crystal & symmetry & system & measured & theory & remark & result \\
\hline
Ga2CaSiN4 & I-42m, #121 & at 6 GPa & - & DFT (PBEsol) & without LO-TO splitting & highest zone-center phonon 865 cm-1 \\
Pt2PdFe & P4/mmm, #123 & -0.75% axial strain in the [110] direction & - & PET-OMat-S (machine-learned potential) & - & lowest optical phonon at the zone centre (negative if imaginary) 100.3 cm⁻¹ \\
Co2VTiSb2 & P-4m2, #115 & - & - & rSCAN & - & magnetic moment 0.17 μB/atom \\
In3BiTe6 & R3m, #160 & - & - & rVV10 & - & formation energy -0.23 eV/atom \\
Li3Rb2I5 & C2/m, #12 & - & - & DFT (PBEsol) & - & static dielectric constant 8.5 \\
PbIrScMg & F-43m, #216 & - & - & PET-OMat-S (machine-learned potential) & - & formation energy -0.28 eV/atom \\
Ti3Au & P4/mmm & -1% biaxial strain in the (001) plane & - & EAM (force field) & doubtful: it relaxed to a cell whose proportions differ from the given one's by over 8%; without LO-TO splitting & highest zone-center phonon 257 cm-1 \\
Al4PbSb4S & R3m, #160 & - & - & r2SCAN meta-GGA & - & hole mass (harmonic mean over directions) 0.264 m_e \\
Si3GeSn2 & P3m1 & -2.25% biaxial strain in the (0001) plane, other dimensions held & - & DFT (PBEsol) & - & energy relative to the unstrained cell 13.52 meV/atom; mean in-plane stress, positive in tension -4.030 GPa \\
Cu2AgHf3 & P4/mmm, #123 & - & - & TM & - & volume 17.2 Å³/atom \\
Si5C3 & R3m, #160 & - & - & non-SCC DFTB (tight binding) & doubtful: it relaxed to a cell whose proportions differ from the given one's by over 8%; without LO-TO splitting & highest zone-center phonon 1033 cm-1 \\
In2Rh3Sc2 & R-3m, #166 & - & - & r2SCAN meta-GGA & - & lattice constant a 4.513 Å; lattice constant c 21.72 Å; density 8.166 g/cm³; mean distance to the nearest neighbour 2.724 Å \\
Zn2CdMgS4 & Amm2, #38 & - & - & DFT (PBEsol) & - & lowest optical phonon at the zone centre (negative if imaginary) 28.75 cm⁻¹; mean electronic relative permittivity 5.301; long-wavelength refractive index (mean over directions) 2.302 \\
GaIn2Cd3P3Se3 & Cm, #8 & - & - & AM05 & - & hole mass (harmonic mean over directions) 0.145 m_e; energy of mixing from CdInPSe and CdGaPSe in the R3m structure -2.422 meV/atom \\
NiRhCo8 & P4/m & - & - & PBEsol+SOC & - & density of states within about 0.4 eV of the Fermi level 1.235 states/eV per atom; largest spin moment on one atom 1.718 μB; largest orbital moment on one atom, in size 0.077 μB \\
Fe3VZr2 & R-3m, #166 & - & - & DFT (PBEsol) & - & lowest optical phonon at the zone centre (negative if imaginary) 139.2 cm⁻¹ \\
AlRbS2 & C2/c, #15 & - & - & AFQMC & - & cohesive energy 4.133 eV/atom \\
TaRu3Co2 & P-6m2 & - & - & PBEsol+SOC & - & magnetic moment 0.39 μB/atom \\
Ag2CdSnSe4 & I-42m & +3% biaxial strain in the (110) plane & - & MS2 & - & calculated band gap 0.00 eV \\
Pb2AgLiI6 & R3, #146 & - & - & DFT (PBEsol) & without LO-TO splitting & highest zone-center phonon 193 cm-1 \\
NbHf3C2N2 & P-6m2, #187 & - & - & DFT-LDA & - & density of states within about 0.2 eV of the Fermi level 0.244 states/eV per atom \\
Zn3AgKO4 & Cm, #8 & - & - & DD-r²SCANH & - & calculated smallest direct gap 2.456 eV \\
Sn2SiGeO8 & I-4m2 & - & - & HSE06 hybrid DFT & - & calculated smallest direct gap 3.605 eV \\
VTa5 & Cmmm, #65 & - & - & SevenNet-l3i5 (machine-learned potential) & - & formation energy 0.02 eV/atom \\
Al5NPAs3 & Cm, #8 & - & - & HSE06 hybrid DFT & - & hole mass (harmonic mean over directions) 0.414 m_e \\
V3ZrS5Te3 & P3m1 & on the lattice of Hf3ZrS5Te3 & - & rVV10 & - & lowest optical phonon at the zone centre (negative if imaginary) -164.9 cm⁻¹ \\
CoTiGe & P-62m, #189 & -1.2% axial strain in the [11-20] direction & - & DFT (PBEsol) & without LO-TO splitting & highest zone-center phonon 325 cm-1 \\
InRuSc2 & P4/mmm, #123 & - & - & DFT (PBEsol) & - & lowest optical phonon at the zone centre (negative if imaginary) 109.0 cm⁻¹ \\
hexagonal ZnTe & P63mc, #186 & at 1 GPa & ZnTe (P63mc): band gap = 2.3 eV (nanostructure, micro-photoluminescence of single nanowires at room temperature) & HSEsol & - & calculated smallest direct gap 2.227 eV \\
RuZrTe & F-43m, #216 & - & - & RPA@r²SCAN & - & formation energy -0.77 eV/atom \\
Au2MgBa & R-3m, #166 & - & - & MACE-MPA-0 (machine-learned potential) & - & shear modulus (Hill average) 18.82 GPa; Young's modulus (Hill average) 48.37 GPa; elastic constant C11 70.82 GPa; elastic constant C12 30.51 GPa; elastic constant C13 21.91 GPa; elastic constant C33 53.03 GPa \\
CaBa7O8 & P-6m2, #187 & - & - & PET-OMat-S+D3(BJ) (machine-learned potential) & - & highest zone-centre vibration of the computed cell 439.1 cm⁻¹ \\